Calculated properties

| compound | symmetry | case | theory | calculated E_gap [eV] | experiment |
|---|---|---|---|---|---|
| ZrGeSi2O8 | C2/m, no. 12 | - | GW (G₀W₀@PBE) | 5.03 | - |
| HfPtS4 | - | 2D slab, +0.5% equibiaxial in-plane strain | RPBE | 1.02 | - |
| Bi2TiAlO6 | Amm2, no. 38 | - | r2SCAN+rVV10 | 0.00 | - |
| CuBr | - | 2D slab, keeping the CuI lattice | GGA-PBEsol | 1.47 | - |
| ordered Cr2S1.5Se1.5 | R3, no. 146 | [0001] axis strained uniaxially by +1.6% | r²SCAN | 0.30 | - |
| WRuSi4 | C2/m | - | BLYP | 0.00 | - |
| ordered InSe0.125S0.875 | P3m1, no. 156 | at 0.5 GPa | PBE0@PBE | 2.09 | - |
| Sn | Ia-3 | - | LAK | 0.00 | Sn (α): band gap 0.0 eV (300 K, direct) |
| TaWMo2 | Fm-3m, no. 225 | - | LDA | 0.00 | - |
| AlBAs2 | R3m, no. 160 | - | GW (G₀W₀@PBEsol) | 0.99 | - |
| ordered Cd0.5Zn0.5S0.5Se0.5 | Pmm2, no. 25 | at 1 GPa | GGA-PBEsol | 0.94 | Cd0.5Zn0.5S0.5Se0.5 (wurtzite, P63mc): band gap 2.45 eV (film, 300 K, optical transmission) |
| ordered In0.5Ga0.5Se | P-6m2, no. 187 | - | LDA | 0.40 | - |
| CuAu-ordered GaAlAs2 | P-4m2 | - | r2SCAN+D4 | 1.50 | - |
| BiScO3 | R3c, no. 161 | at 5 GPa | HSE03 | 3.95 | - |
| ReSeS | - | 2D slab | GGA-PBE | 0.00 | - |
| ordered Cd0.5Hg0.25Zn0.25S | P3m1, no. 156 | ordered P3m1 structure with 40% unlike-atom pairs | PBE0@PBE | 2.25 | - |
| Ag2PdSn | P3m1 | at 8 GPa | optB88-vdW | 0.00 | - |
| NbVN2 | Pmm2, no. 25 | under biaxial strain of +1.6% in the (001) plane, other dimensions fixed | r²SCAN | 0.00 | - |
| zinc-blende BP | - | - | GGA-PBE | 1.24 | band gap 2.0 eV (adamantine, 300 K) |
| TiIrCo2 | P4/mmm | -0.5% biaxial strain in the (110) plane | r²SCAN | 0.00 | - |
| ordered ScIn0.5Ga0.5O3 | Cm, no. 8 | (001) plane strained biaxially by +2.4% | GGA-PBEsol | 3.13 | - |
| HfSn2SiO8 | Pm, no. 6 | - | GGA-PBEsol | 1.92 | - |
| Mn6AlBSb | P-6, no. 174 | magnetic moments reversed on every other (0001) plane | GGA-PBE | 0.00 | - |
| InScN2 | P3m1 | at 12 GPa | HSE06 | 1.59 | - |
| TaAs | I41md, no. 109 | under biaxial strain of -2.25% in the (001) plane, other dimensions fixed | HSE03 | 0.00 | - |
| ordered Zr0.75Ti0.25O2 | I-42m, no. 121 | (001) plane strained biaxially by +1.5% | r²SCAN | 3.79 | - |
| AlGa2N2As | I-4m2, no. 119 | - | PBE+D3(BJ) | 0.00 | - |
| GeSc2SeTe3 | Imm2, no. 44 | - | r²SCAN | 0.41 | - |
| BAs | P-6m2, no. 187 | - | GFN1-xTB (tight binding) | 0.44 | BAs (zincblende, F-43m): band gap 1.82 eV |
| Pb5SnS4Se2 | C2/m, no. 12 | uniaxial strain ∥ [010]: +3%, transverse dimensions constant | r²SCAN | 0.48 | - |
| LuGaO3 | C2/m, no. 12 | - | HSE06@PBE | 4.60 | - |
| NbW2S5Se | - | 2D slab, +3% uniaxial strain along the shortest lattice vector, other dimensions fixed | GGA-PBEsol | 0.00 | - |